Simulation summary

Task: estimate the SevenNet-l3i5 (machine-learned potential) result for ScPd (Pm-3m).
Answer: atomic volume 18.3 Å³ per atom
Measurements on ScPd (Pm-3m) find a volume of 17.69 Å³/atom (diffraction).

Task: estimate the r2SCAN+SOC result for AgLaPdPtAl2 (No. 10) (1 + 1 superlattice).
Answer: atomic volume 19.4 Å³ per atom

Q: What does PBEsol give for SnPbTe2 (No. 123) (3 + 3 superlattice)?
A: The atomic volume is 32.3 Å³ per atom.

Q: What does SevenNet-l3i5 (machine-learned potential) give for Ti2ON (No. 189) (1 + 1 superlattice)?
A: The atomic volume is 10.7 Å³ per atom.

Task: estimate the PBEsol result for BiNbO4 (No. 13).
Answer: atomic volume 13.0 Å³ per atom
Experimentally, BiNbO4 (P-1) has a volume of 13.55 Å³/atom (diffraction).

Q: What does r2SCAN give for KNaTe (No. 129)?
A: The atomic volume is 34.9 Å³ per atom.
When KNaTe (Pnma) is measured, the volume is 33.78 Å³/atom (diffraction).

Task: estimate the MACE-MPA-0 (machine-learned potential) result for LiNbO2 (P63/mmc).
Answer: atomic volume 10.2 Å³ per atom
In experiments on it, the volume is 9.66 Å³/atom (diffraction).

Q: What does MACE-MPA-0 (machine-learned potential) give for Sr3CaAg2Sb2 (P-4m2)?
A: The atomic volume is 30.7 Å³ per atom.

Q: What does r2SCAN give for Pb2SeS (No. 129) (2 + 2 superlattice)?
A: The atomic volume is 28.1 Å³ per atom.

Q: What does HSE06 give for Co2SiGe (No. 6) (4 + 4 superlattice)?
A: The atomic volume is 12.1 Å³ per atom.

Q: What does r2SCAN give for LiCu2Pd2In (No. 44) (1 + 1 superlattice)?
A: The atomic volume is 15.4 Å³ per atom.

Task: estimate the r2SCAN result for LaCuAuGaGe (No. 44) (3 + 3 superlattice).
Answer: atomic volume 19.6 Å³ per atom

Task: estimate the r2SCAN+SOC result for Hf4Os2Al3In3 (No. 164) (2 + 2 superlattice).
Answer: atomic volume 18.3 Å³ per atom

Q: What does r2SCAN+D3(BJ) give for SrCaAgMg (Pm) (1 + 1 superlattice)?
A: The atomic volume is 31.8 Å³ per atom.

Q: What does PBEsol give for CoNi (P4/nmm) (4 + 4 superlattice)?
A: The atomic volume is 10.4 Å³ per atom.

Task: estimate the HSE06 result for TaNbAl6 (P4/mmm) (1 + 1 superlattice).
Answer: atomic volume 15.7 Å³ per atom